- AsMgPSi (space group I2₁2₁2₁): r2SCAN mh* (harmonic average over directions) 0.318 m₀
- CsKRbIrH6 (space group F-43m): r2SCAN+D3(BJ)-ATM calculated electronic band gap 3.55 eV
- B2 RuTi, uniaxial strain ε = -3% along [111]: SevenNet-l3i5 (machine-learned potential) V/N 14.6 Å³ per atom; vs experimental value: unstrained RuTi (Pm-3m): volume = 14.42 Å³/atom (diffraction)
- F₅InSn (space group Immm), +0.75% equibiaxial strain in (001): HSE06 calculated electronic band gap 3.15 eV
- BaO₅SiZr (space group C2/c): PBEsol mass density 4.912 g/cm³, average nearest-neighbour interatomic distance 1.845 Å, unit-cell parameter a 7.025 Å, b-axis length 9.386 Å, c 7.547 Å, conventional unit-cell parameter β 113.8 degrees
- Ge5SSe3Te (space group R3m), -1% biaxial strain in the (0001) plane: v2-sregTM calculated minimum direct band gap 0.671 eV
- γ'-MoC (space group P63/mmc): r2SCAN-L mean density of states in a window of roughly ±0.2 eV centred on EF 0.365 states/eV per atom
- GeN₂Sr (space group I4̄2d): DD-PBE0 calculated electronic band gap 4.22 eV
- AlCu₂GaS₃Se (space group P1): HSE06 calculated minimum direct band gap 2.380 eV, mh* (harmonic average over directions) 0.550 m₀
- AuCSc₂Ti (space group P4/mmm), at 4 GPa: PBEsol V/N 15.8 Å³ per atom
- AlLiO₆PbSn (space group R3): PBEsol me* 0.30 m₀
- Ag₂CuFe (space group P4/mmm): r2SCAN E_form 0.27 eV atom⁻¹